Computed values

- TiWAl2Co2 intermetallic [Imm2]: r2SCAN (remark: doubtful: it includes the strain energy of another functional's geometry) ΔH_f -0.25 eV atom⁻¹
- ZrSnCl6 (zirconium tin chloride) [P-31m]: rev-vdW-DF2 ΔH_f -1.62 eV atom⁻¹
- PbSnAs2 (lead tin arsenide) [R3m]: PBE+D3(BJ) ΔH_f 0.09 eV atom⁻¹
- Zr3HfO8 (zirconium hafnium oxide) [Amm2]: PBEsol ΔH_f -3.57 eV atom⁻¹
- VFeS2Se2 [P-6m2]: r²SCAN+rVV10 (remark: doubtful: it includes the strain energy of another functional's geometry) ΔH_f -0.56 eV atom⁻¹
- SnSi4C5 [R3m]: PBE ΔH_f 0.05 eV atom⁻¹
- SnGeSb2Te5 [R3m]: optB88-vdW ΔH_f -0.15 eV atom⁻¹
- tetragonal perovskite sodium tantalate: MACE-MPA-0+D3(BJ) (machine-learned potential) ΔH_f -2.86 eV atom⁻¹; vs experimental value: NaTaO3 (orthorhombic perovskite, Pnma): formation enthalpy -1378 kJ/mol (powder, 298 K, oxide melt solution calorimetry with thermochemical cycle)
- InSc2GaN4 [I-4m2]: PBE ΔH_f -0.80 eV atom⁻¹
- AgBS2 [R3m]: PBE ΔH_f 0.04 eV atom⁻¹
- MgIn3 [Pm-3m]: MACE-MPA-0 (machine-learned potential) ΔH_f -0.04 eV atom⁻¹
- ZrTaMn intermetallic [Imma]: SevenNet-0 (machine-learned potential) (remark: doubtful: it relaxed to a cell whose proportions differ from the given one's by over 8%) ΔH_f 0.02 eV atom⁻¹
- BiSbSeTe2 [Imm2]: PET-OMat-S (machine-learned potential) ΔH_f -0.05 eV atom⁻¹
- MgZnSe2 (magnesium zinc selenide) [R3m]: r2SCAN (remark: doubtful: it includes the strain energy of another functional's geometry) ΔH_f -1.14 eV atom⁻¹
- NiCoGeSi [Pmn2_1]: SevenNet-0 (machine-learned potential) ΔH_f -0.42 eV atom⁻¹
- TaMoTe4 (tantalum molybdenum telluride), freestanding sheet: PBE ΔH_f -0.30 eV atom⁻¹
- CSi2O6 [C2]: LDA (remark: doubtful: it includes the strain energy of another functional's geometry) ΔH_f -2.50 eV atom⁻¹
- Pd2GeSi [P2_1]: PET-OMat-S (machine-learned potential) ΔH_f -0.37 eV atom⁻¹
- GeSnSbCl [Amm2]: LDA (remark: doubtful: it includes the strain energy of another functional's geometry) ΔH_f -0.21 eV atom⁻¹
- AlInGa2O6 (aluminum indium gallium oxide) [P-3m1]: PBEsol ΔH_f -2.06 eV atom⁻¹
- SrAlGe (strontium aluminum germanide) [P-6m2]: PBEsol ΔH_f -0.49 eV atom⁻¹
- SiSn [R-3m]: PBEsol ΔH_f 0.22 eV atom⁻¹
- Cu3S2Se [P3m1]: r2SCAN ΔH_f -0.25 eV atom⁻¹
- LiMgF3 (lithium magnesium fluoride) [Pm-3m]: PBEsol ΔH_f -3.09 eV atom⁻¹
- molybdenum diselenide, freestanding sheet: PBE ΔH_f -0.56 eV atom⁻¹
- Co3NiSi8 (cobalt nickel silicide) [Cmmm]: r2SCAN (remark: doubtful: it includes the strain energy of another functional's geometry) ΔH_f -0.43 eV atom⁻¹
- cesium lead iodide dibromide [P4/mmm]: PBE ΔH_f -1.31 eV atom⁻¹
- Al4Se3S [P3m1]: TPSS (remark: doubtful: it includes the strain energy of another functional's geometry) ΔH_f -0.77 eV atom⁻¹
- AlB2-type Ga2Ca: TPSS ΔH_f -0.51 eV atom⁻¹; vs experimental value: Ga2Ca (P63/mmc): formation enthalpy -116 kJ/mol (give or take 0.05, at 298 K, by liquid-gallium solution calorimetry)
- PbSiGe2 [Cm]: revPBE (remark: doubtful: it includes the strain energy of another functional's geometry) ΔH_f 0.23 eV atom⁻¹
- Pt4SiGe3 [Pm]: MACE-MPA-0 (machine-learned potential) ΔH_f -0.53 eV atom⁻¹
- MnFeCoNi9 [Amm2]: r2SCAN (remark: doubtful: it includes the strain energy of another functional's geometry) ΔH_f -0.11 eV atom⁻¹